orthorhombic Au2PtPdCa4P4 (Imm2, no. 44) | DFT (PBEsol) | computed energy gap 0.00 eV
Ga3AlAsBi3 (Pmm2), on the lattice of Ga3AlAsSb3 | DFT (PBEsol) | computed energy gap 0.00 eV
C54 titanium digermanide, +2% biaxial strain in the (100) plane | DFT (PBEsol) | lowest optical phonon frequency at Γ (imaginary shown as negative) 94.38 cm^-1
trigonal Si3Ge2Sn (P3m1, no. 156) | DFT (PBEsol) | enthalpy of formation 0.09 eV/atom
monoclinic In2ScGaN4 (Cm, no. 8), +2% biaxial strain in the (100) plane, other dimensions held | MACE-MPA-0 (machine-learned potential) (remark: without LO-TO splitting) | ω_max(Γ) 525 cm^-1
BaCu2 (P6/mmm) | DFT-LDA (remark: without LO-TO splitting) | ω_max(Γ) 183 cm^-1
rhombohedral MoTa4 (R-3m, no. 166) | EAM (force field) | elastic stiffness coefficient c44 69.93 GPa | polycrystalline Poisson's ratio ν (Hill average) 0.330 | longitudinal sound velocity v_l (polycrystalline) 4.436 km s⁻¹ | polycrystalline shear wave velocity 2.232 km s⁻¹ | Debye temperature (elastic) 287.2 K
rhombohedral Hg3Cd2Te5 (R3m, no. 160), -3% biaxial strain in the (0001) plane, other dimensions held | DFT (PBEsol) | strain energy E_s 20.16 meV per atom | mean in-plane stress σ_∥ (positive = tensile) -3.341 GPa
orthorhombic In5As3SO2 (Pmm2, no. 25) | DFT (PBEsol) | enthalpy of formation -0.48 eV/atom
MoCu (Pmmn) | SCAN+rVV10 | computed energy gap 0.00 eV
K2Mg2PSb (P4mm) | GW (G0W0 from r²SCAN) | computed smallest direct gap 2.288 eV
triclinic Ga3Sb2As (P-1, no. 2) | HSE06 hybrid DFT | V/N 27.1 Å³ per atom
Al2PSb (Pmc21) | HSE06 hybrid DFT | computed energy gap 1.48 eV
monoclinic Ag2SrBaS2Se (Cm, no. 8) | r2SCAN meta-GGA | low-frequency dielectric constant 12.1
orthorhombic ZnPbS2 (Pmn2_1, no. 31) | rVV10 (remark: doubtful: the gap is so narrow that the bands may be inverted) | harmonic mean of the directional hole effective masses 0.375 m₀
tetragonal Pb2CdMgP4 (I-4, no. 82) | DFT (PBEsol) | arithmetic mean of the Voigt and Reuss shear moduli 23.27 GPa | E_Hill 61.15 GPa | elastic stiffness coefficient c11 73.33 GPa | elastic stiffness coefficient c12 45.80 GPa | elastic stiffness coefficient c13 44.96 GPa | elastic stiffness coefficient c33 75.18 GPa
Ba4CuZn (P4/mmm) | DFT (PBEsol) | enthalpy of formation -0.03 eV/atom
rhombohedral GaCdPdBa (R3m, no. 160) | r2SCAN meta-GGA | mean density of states in a window of roughly ±0.2 eV centred on E_F 0.574 states/eV per atom | average v_F 5.088 10⁵ m/s
AgP2 (P21/c), -1% biaxial strain in the (100) plane | DFT (PBEsol) | strain energy E_s 1.585 meV per atom | mean in-plane stress σ_∥ (positive = tensile) -1.402 GPa
orthorhombic PtSrH4 (Immm, no. 71) | DFT (PBEsol) | bulk modulus 44 GPa
rhombohedral Lu2C3N6 (R-3c, no. 167), -0.8% uniaxial strain along [1-100] | r2SCAN meta-GGA | V/N 15.1 Å³ per atom; vs experiment: unstrained Lu2C3N6 (R-3c): volume = 15.13 Å³/atom (293 K, diffraction)
orthorhombic AlGa3P3Sb (Amm2, no. 38) | AK13 (remark: doubtful) | direction-averaged optical dielectric constant 8.731 | n_∞ (orientational average) 2.955
chalcopyrite copper indium sulfide (I-42d, no. 122), -1% biaxial strain in the (100) plane | PET-MAD-S 1.6 (machine-learned potential) | strain energy E_s 0.677 meV per atom | mean in-plane stress σ_∥ (positive = tensile) -0.568 GPa
rhombohedral Bi4Rh4Se3S (R3, no. 146), -0.8% uniaxial strain along [11-20] | PET-OMAD-S (machine-learned potential) | V/N 20.2 Å³ per atom